First-principles data

Mg2ZnCl6 (space group C2/m)
functional: PBE+D3(BJ)
smallest first-neighbour distance of chlorine: 2.474 Å
distance from Cl to its farthest first-shell neighbor: 2.497 Å

Ga2BiSe4 (space group P4/nnc)
functional: r2SCAN
volume: 28 A^3/atom

Na3AlP2 (space group C2/c), (001) plane strained biaxially by -1.5%
functional: LDA
theoretical E_gap: 1.4 eV

WMoB4 (space group P-3m1), P-3m1 chemical order, 0% hetero-pairs
functional: MACE-MPA-0 (machine-learned potential)
bulk modulus: 331 GPa

Y3Sc2InN6 (space group P2/m), +1.5% uniaxial strain along [100]
functional: PBEsol
m_e*: 0.24 m_0

Ta2O5 (space group Cmmm), (001) plane strained biaxially by +0.5%
functional: rev-vdW-DF2
remark: doubtful
m_e*: 0.40 m_0

NbWMo2Ge8 (space group Pmmm), +1% strain applied along the [100] axis
functional: PBEsol
distance from Mo to its farthest first-shell neighbor: 2.768 Å
average Poisson strain: -0.276 %

NiSnO2Cl2, sheet, +0.75% uniaxial strain along a shortest lattice vector
functional: HSEsol
magnetic moment per atom: 0.3 μ_B/atom

epsilon-Fe
functional: TPSS
remark: doubtful
DOS within ~0.2 eV of E_F: 1.221 states/eV per atom
average Fermi velocity: 3.642 10⁵ m/s

orthorhombic TiNiSi
functional: PET-OMAD-S (machine-learned potential)
volume: 13 A^3/atom
experimental value: volume = 13.19 Å³/atom (diffraction)

RbSnF3 (space group Pm-3m)
functional: SevenNet-l3i5 (machine-learned potential)
ΔE_f: -2.5 eV/atom

Cd2SSe (space group Pmn2_1)
functional: PBEsol
ΔE relative to the Cm configuration: -0.952 meV atom⁻¹